{"formula": "Zr7Ni6", "sg": "R-3m", "xc": "SevenNet-l3i5 (machine-learned potential)", "elastic tensor component C11 [GPa]": 174.4, "elastic tensor component C12 [GPa]": 92.54, "elastic tensor component C13 [GPa]": 89.23, "elastic tensor component C33 [GPa]": 197.9, "elastic tensor component C44 [GPa]": -0.08}
{"formula": "ordered Hf₀.₂₅Ti₀.₂₅Zr₀.₅Se₀.₅Te₁.₅", "sg": "P1", "xc": "HSE06+D3(BJ)", "remark": "doubtful: it includes the strain energy of another functional's geometry", "E_f [eV/atom]": -1.07}
{"formula": "Sc₄NiPt₂Pd", "sg": "R3̄m", "xc": "r2SCAN", "E_f [eV/atom]": -1.04}
{"formula": "Sr3Nb2TiO9", "sg": "P-3m1", "xc": "PBEsol", "E_f [eV/atom]": -3.06}
{"formula": "HfNiSi₃", "sg": "Cmmm", "xc": "LDA", "average DOS within approximately ±0.2 eV of the Fermi level [states/eV per atom]": 0.185}
{"formula": "Ba2Bi2O5", "sg": "P21/c", "xc": "r2SCAN", "V/N [Å³/atom]": 18.8}
{"formula": "MnPt₂Pd₈", "sg": "C2/m", "case": "non-spin-polarized", "xc": "r2SCAN", "average DOS within approximately ±0.4 eV of the Fermi level [states/eV per atom]": 1.558, "total energy relative to the ferromagnetically initialized calculation [meV per Mn atom]": 2845}
{"formula": "CsHgNO₃Cl₂", "sg": "P6₃/mmc", "measured": "band gap 3.1 eV", "xc": "r2SCAN", "calculated VBM–CBM gap [eV]": 3.45}
{"formula": "FePt9Cu2", "sg": "P4/mmm", "xc": "EAM (force field)", "minimum optical phonon frequency ω_min at the Γ point (imaginary modes negative) [1/cm]": 61.30}
{"formula": "SrPbO₃", "sg": "I4/mcm", "measured": "SrPbO3 (Pnma): volume 14.54 Å³/atom (diffraction)", "xc": "PBEsol", "V/N [Å³/atom]": 14.7}
{"formula": "CuCoPtPd", "sg": "Pmmm", "xc": "PBEsol", "remark": "doubtful", "mean Fermi speed [10⁵ m/s]": 2.319}
{"formula": "C₈H₈BrNSe₂", "sg": "P2₁", "xc": "HSE06+D3(BJ)", "calculated lowest direct bandgap [eV]": 2.290, "hole conductivity effective mass (directional harmonic mean) [m0]": 3.056}
{"formula": "Mn₂PtPd", "sg": "Pmmm", "xc": "PBEsol", "remark": "not the ground state", "V/N [Å³/atom]": 14.4}
{"formula": "ordered ZnSiP₁.₅Sb₀.₅", "sg": "C2", "case": "at the lattice parameters of Zn₂Si₂As₃Sb", "xc": "SevenNet-0 (machine-learned potential)", "VRH shear modulus G [GPa]": 23.52, "E_VRH [GPa]": 59.67, "ν (Hill average)": 0.269, "polycrystalline longitudinal sound velocity [km/s]": 4.591, "polycrystalline shear wave velocity [km/s]": 2.582, "elastic Debye temperature θD [K]": 298.1}
{"formula": "Ti2NbMoSe8", "sg": "Cm", "case": "+0.5% biaxial strain in the (100) plane", "xc": "r2SCAN+rVV10", "average DOS within approximately ±0.4 eV of the Fermi level [states/eV per atom]": 0.399, "DOS spin polarization near EF [%]": 8.42, "maximum site-projected spin moment [μB]": 0.877}
{"formula": "ordered Ba₀.₅Sr₀.₅SeO₄", "sg": "P3̄m1", "xc": "LDA", "remark": "without LO-TO splitting", "ω_max(Γ) [1/cm]": 840}
{"formula": "trirutile Ta₂VO₆", "case": "+2% equibiaxial strain in (100)", "xc": "mBEEF", "remark": "not the ground state", "calculated VBM–CBM gap [eV]": 0.34}
{"formula": "Ti3Co2Al3", "sg": "P-62m", "xc": "r2SCAN", "V/N [Å³/atom]": 14.5}
{"formula": "Fe2I5Br", "sg": "Cm", "case": "on the lattice of Ir2I5Br", "xc": "HSE06", "magnetic moment [μ_B/atom]": 1.25}
{"formula": "NiPt", "sg": "Pmma", "xc": "CHGNet 0.3.0 (machine-learned potential)", "V/N [Å³/atom]": 13.3}
{"formula": "ScTiNO2", "sg": "Imma", "xc": "r2SCAN", "remark": "doubtful: the gap is so narrow that the bands may be inverted", "hole conductivity effective mass (directional harmonic mean) [m0]": 0.218}
{"formula": "CaSc₂FeS₆", "sg": "R3̄", "xc": "PBEsol", "V/N [Å³/atom]": 19.8}
{"formula": "NpSi₂", "sg": "C2/c", "xc": "PET-OMat-S (machine-learned potential)", "V/N [Å³/atom]": 18.1}
{"formula": "Cd₂BiPO₆", "sg": "Cmc2₁", "xc": "PBEsol", "V/N [Å³/atom]": 13.4}
{"formula": "KLaRu₂O₆", "sg": "P4/mmm", "xc": "r2SCAN", "magnetic moment [μ_B/atom]": 0.40}
{"formula": "HfCd", "sg": "P4/nmm", "xc": "r2SCAN", "calculated VBM–CBM gap [eV]": 0.00}
{"formula": "Fe₃CoPtNi₇", "sg": "Pmmm", "case": "+1% equibiaxial strain in (001)", "xc": "HSE12s", "calculated VBM–CBM gap [eV]": 0.00}
{"formula": "Li₃SbS₄", "sg": "I4/mmm", "xc": "WC", "average DOS within approximately ±0.2 eV of the Fermi level [states/eV per atom]": 0.629}
{"formula": "LuMoN₃", "sg": "Ama2", "xc": "r2SCAN", "strong-absorption onset (α = 10 μm⁻¹) [eV]": 2.082, "reflectance at 589 nm [%]": 33.31, "refractive index at 589 nm": 3.649, "k at 589 nm": 0.522, "refractive index at 193 nm": 2.042, "k at 193 nm": 1.734}
{"formula": "LuMgSn2", "sg": "P4/nmm", "xc": "r2SCAN", "average DOS within approximately ±0.2 eV of the Fermi level [states/eV per atom]": 0.474}
{"formula": "ilmenite MgTiO₃", "case": "under uniaxial strain of -4.5% in the [0001] direction", "measured": "unstrained MgTiO3 (R-3): volume 10.26 Å³/atom (diffraction)", "xc": "rigid-ion Morse (force field)", "V/N [Å³/atom]": 10.3}
{"formula": "YFe4Cu3O12", "sg": "Im-3", "case": "spins tetrahedral", "xc": "AM05", "average DOS within approximately ±0.4 eV of the Fermi level [states/eV per atom]": 0.681, "maximum site-projected spin moment [μB]": 1.573}